Q: What does r2SCAN give for orthorhombic CsCaAcTe<sub>3</sub> (Cmcm, orthorhombic)?
A: The crystallographic density D<sub>x</sub> is 4.67 g/cm3, the energy relative to competing phases is 152 meV atom⁻¹ and the cohesion energy is 3.87 eV/atom.

Q: What does r2SCAN+rVV10 give for NaAlS2 (I4/mcm)?
A: The crystallographic density D<sub>x</sub> is 2.43 g/cm3, the energy relative to competing phases is 31 meV atom⁻¹ and the cohesion energy is 4.14 eV/atom.

Task: estimate the r2SCAN+rVV10 result for monoclinic MnCrO<sub>3</sub>(OH) (P2<sub>1</sub>, monoclinic).
Answer: formation energy -2.00 eV/atom

Task: estimate the HSE06 result for double perovskite barium indium niobate.
Answer: calculated minimum direct band gap 5.17 eV

Task: estimate the r2SCAN+rVV10 result for orthorhombic K<sub>2</sub>AgVS<sub>4</sub> (Fddd, orthorhombic).
Answer: V/N 25.3 Å3/atom
Measurements on it find a volume of 26.18 Å³/atom (diffraction).

Q: What does r2SCAN give for ErAl3C3 (P63/mmc) (remark: 4f levels left out)?
A: The calculated minimum direct band gap is 1.34 eV.

Q: What does r2SCAN give for monoclinic CuMo<sub>2</sub>Cl<sub>7</sub> (P2<sub>1</sub>/m, monoclinic)?
A: The formation energy is -1.06 eV/atom.

Task: estimate the r2SCAN result for tetragonal Sr<sub>3</sub>CaFe<sub>4</sub>O<sub>12</sub> (P4/mmm, tetragonal).
Answer: largest site-resolved magnetic moment 3.10 Bohr magnetons, spontaneous magnetization 0.81 T, spin polarization ratio at the Fermi energy (absolute value) 3 % and min(E<sub>non</sub>-FM) − E<sub>FM</sub> 6 meV per magnetic atom

Task: estimate the r2SCAN+rVV10 result for CsZn₄P₃ (R3̄m).
Answer: calculated minimum direct band gap 0.85 eV

Q: What does r2SCAN give for cubic Li<sub>14</sub>MgO<sub>8</sub> (F-43m, cubic)?
A: The V/N is 8.6 Å3/atom.

Task: estimate the r2SCAN0 result for cubic KTl<sub>2</sub>YCl<sub>6</sub> (Fm-3m, cubic).
Answer: V/N 33.6 Å3/atom

Q: What does PBEsol+DMFT at 600 K with a fixed double counting, paramagnetic give for monoclinic FeRhS<sub>4</sub> (P2<sub>1</sub>/c, monoclinic)?
A: The DMFT gap in the paramagnetic phase is 0.0 eV, the mass renormalisation factor within DMFT is 1.3, the DMFT electronic specific heat coefficient per formula unit is 19.3 mJ/(mol K²), the largest DMFT instantaneous on-site magnetic moment (z component) is 1.59 Bohr magnetons and the maximum persistent local magnetic moment along one axis in the paramagnetic state (DMFT) is 0.4 Bohr magnetons.

Task: estimate the r2SCAN result for tetragonal Sc<sub>2</sub>CuSi<sub>2</sub> (P4/mbm, tetragonal).
Answer: net spin moment 0.00 μB per atom

Task: estimate the r2SCAN+D4 result for orthorhombic C<sub>2</sub>N<sub>2</sub>S (Pmn2<sub>1</sub>, orthorhombic).
Answer: V/N 19.8 Å3/atom
Measurements on C2N2S (Pbca) find a volume of 18.88 Å³/atom (diffraction).

Task: estimate the r2SCAN result for Bi2Se3 (R-3c).
Answer: relative Bi(s) contribution to the VB-edge states 11 %

Task: estimate the r2SCAN result for tetragonal copper(I) perrhenate (I-4, tetragonal).
Answer: V/N 22.7 Å3/atom